{"compound": "orthorhombic PdGe", "system": "ε_[001] = -2.25%, uniaxial", "method": "PET-OMAD-S (machine-learned potential)", "volume per atom [Å3/atom]": 15.7, "experiment": "unstrained PdGe (Pnma): volume 15.75 Å³/atom (diffraction)"}
{"compound": "L12 NbRu3", "space_group": "Pm-3m", "system": "at 5 GPa", "method": "PBEsol", "remark": "without LO-TO splitting", "maximum zone-center phonon frequency (no LO-TO splitting) [cm-1]": 220}
{"compound": "SnSiGeO6", "space_group": "P1", "method": "HSE06@PBE", "calculated minimum direct band gap [eV]": 4.938}
{"compound": "CuSn2Zn3O6", "space_group": "Pmm2", "system": "6 GPa", "method": "PBE+D3(BJ)", "DOS near EF (about ±0.4 eV) [states/eV per atom]": 0.176}
{"compound": "β-NaFeO2-type MgSiN2", "system": "(100) in-plane biaxial strain of -2%", "method": "PBEsol", "maximum distance from Si to its first-shell neighbors [Å]": 1.762, "lattice strain perpendicular to the (100) planes [%]": 1.520}
{"compound": "MoGeC2", "space_group": "P3m1", "system": "ε_[0001] = +4.5%, uniaxial", "method": "r2SCAN", "DOS near EF (about ±0.2 eV) [states/eV per atom]": 0.423}
{"compound": "NdOBr", "space_group": "Cmme", "system": "ε_[100] = +1.5%, uniaxial", "method": "MACE-MPA-0 (machine-learned potential)", "volume per atom [Å3/atom]": 20.8, "experiment": "unstrained NdOBr (P4/nmm): volume 20.49 Å³/atom (diffraction)"}
{"compound": "SnSi2", "space_group": "Cm", "system": "ε_[100] = +2.4%, uniaxial", "method": "PBEsol", "lattice constant a [Å]": 15.55, "unit-cell edge length b [Å]": 4.070, "c lattice constant [Å]": 9.705, "ρ [g/cm3]": 3.933, "average nearest-neighbor distance ⟨dNN⟩ [Å]": 2.443, "distance from silicon to the closest atom in its first coordination shell [Å]": 2.342}
{"compound": "Li9Sn4", "space_group": "P63/mmc", "system": "(0001) in-plane biaxial strain of +1.6%", "method": "PET-MAD-S 1.6 (machine-learned potential)", "volume per atom [Å3/atom]": 19.5}
{"compound": "ordered Ba0.5Sr0.5TiO3", "space_group": "Amm2", "method": "mBJ", "remark": "doubtful", "mh* (harmonic average over directions) [m_0]": 1.545}
{"compound": "ScNbO4", "space_group": "I41/a", "system": "5 GPa", "method": "rev-vdW-DF2", "calculated minimum direct band gap [eV]": 3.596, "experiment": "ScNbO4 (monoclinic wolframite-type, P2/c) at ambient pressure: band gap 4.8 eV (powder, UV-vis diffuse reflectance)"}
{"compound": "ScB7N8", "space_group": "Cmm2", "method": "PET-OMat-S+D3(BJ) (machine-learned potential)", "volume per atom [Å3/atom]": 8.9}
{"compound": "NiAs-type MoN", "space_group": "P63/mmc", "method": "LDA", "DOS near EF (about ±0.2 eV) [states/eV per atom]": 0.452, "⟨vF⟩ [10⁵ m/s]": 7.121}
{"compound": "MoSSe", "system": "2D sheet, uniaxial strain εyy = +1.5%, y in-plane and ⊥ shortest lattice vector", "method": "PBEsol", "calculated minimum direct band gap [eV]": 1.626}
{"compound": "Cu2HN", "space_group": "R3m", "method": "r2SCAN+rVV10", "volume per atom [Å3/atom]": 9.4}
{"compound": "Sn3PO4F3", "space_group": "R3", "system": "(0001) in-plane biaxial strain of -1%", "method": "PET-OMat-S (machine-learned potential)", "volume per atom [Å3/atom]": 18.5, "experiment": "unstrained Sn3PO4F3 (R3): volume 17.34 Å³/atom (diffraction)"}
{"compound": "MnFe", "space_group": "Pm-3m", "system": "ε_[111] = -1.5%, uniaxial", "method": "WC", "DOS near EF (about ±0.2 eV) [states/eV per atom]": 1.121, "⟨vF⟩ [10⁵ m/s]": 3.086, "spin polarisation of the electronic states near the Fermi level [%]": 54.93, "maximum site-projected spin moment [Bohr magnetons]": 1.610}
{"compound": "SrAl2TiO6", "space_group": "R32", "system": "5 GPa", "method": "rSCAN", "mh* (harmonic average over directions) [m_0]": 1.306}
{"compound": "GaAl2P3", "space_group": "I-4m2", "method": "GW (G0W0 from PBE)", "calculated electronic band gap [eV]": 2.25}
{"compound": "Ni2BiBr", "space_group": "R-3m", "system": "2 GPa", "method": "LDA", "volume per atom [Å3/atom]": 17.0}
{"compound": "demicheleite-(I) (BiSI)", "system": "ε_[100] = -4.5%, uniaxial", "method": "LDA", "remark": "doubtful: it relaxed to a cell whose proportions differ from the given one's by over 8%", "E_strain [meV per atom]": 8.976, "uniaxial normal stress (compression negative) [GPa]": -2.242}
{"compound": "MgSnN2", "space_group": "R3m", "system": "(11-20) in-plane biaxial strain of +3%", "method": "LDA", "remark": "without LO-TO splitting", "maximum zone-center phonon frequency (no LO-TO splitting) [cm-1]": 644}
{"compound": "PbSnC2", "space_group": "P3m1", "method": "PET-MAD-S 1.6 (machine-learned potential)", "Voigt–Reuss–Hill shear modulus [GPa]": 72.20, "E_Hill [GPa]": 172.0, "c11 [GPa]": 201.3, "c12 [GPa]": 57.59, "c13 [GPa]": 23.98, "c33 [GPa]": 221.0}
{"compound": "PtAgCu2", "space_group": "P2/m", "system": "+2% biaxial strain in (001), no Poisson relaxation", "method": "EAM (force field)", "E_strain [meV per atom]": 9.723, "⟨σ∥⟩ (tension positive) [GPa]": 5.540}